Calculated properties

r2SCAN meta-GGA gives Ra2Pt3O8 (C2/m) a nearest-neighbour bond length d(Pt–O) of 2.01 Å and a nearest-neighbour bond length d(Ra–O) of 2.57 Å.
r2SCAN meta-GGA predicts that Co₃Rh (Pmm2, #25) has an unscreened plasma frequency of 5.42 eV, a root-mean-square Fermi velocity of 4.54 ×10⁵ m/s, a ρ·λ of 9.27 ×10⁻¹⁶ Ω m², a minimum unscreened plasma frequency of 5.21 eV, an ωp,max of 5.75 eV and a best-axis ρλ of 7.48 ×10⁻¹⁶ Ω m².
HSE06 hybrid DFT predicts that Cs₂RbK₃Br₆ (C2/m, #12) has a calculated smallest direct gap of 5.54 eV, a calculated band gap including spin-orbit coupling of 5.37 eV and a calculated Eg^dir (with SOC) of 5.37 eV.
r2SCAN+rVV10 predicts that recoil-free γ-ray resonance absorption by tin-119 in Y₄SnSe₂S (Imma, #74) has a Sn IS vs. CaSnO₃ or SnO₂ of 1.89 mm/s, a QS(Sn) of 0.08 mm/s, a tin electric field gradient (Vzz) of -0.90 ×10²¹ V/m² and an asymmetry parameter η of the Sn EFG tensor of 0.84.
r2SCAN+rVV10 gives C₆H₁₂N₄OS (P-1, #2) an energy separation ΔE to the next valence band of 0.05 eV.
r2SCAN+rVV10 predicts that Ba₂MnTe₃ (Cmcm, #63) has a CBM effective mass of 0.52 m0.
r2SCAN+rVV10 predicts that NpCl₃ (Cmcm, #63) has a V/N of 25 A^3/atom. Experimentally, NpCl3 (P63/m) has a volume of 25.36 Å³/atom (diffraction).
r2SCAN+rVV10 gives La₃As₂S (Immm, #71) a stiffness coefficient c44 of 30.3 GPa, a stiffness coefficient c55 of 77.6 GPa and a stiffness coefficient c66 of 31.3 GPa.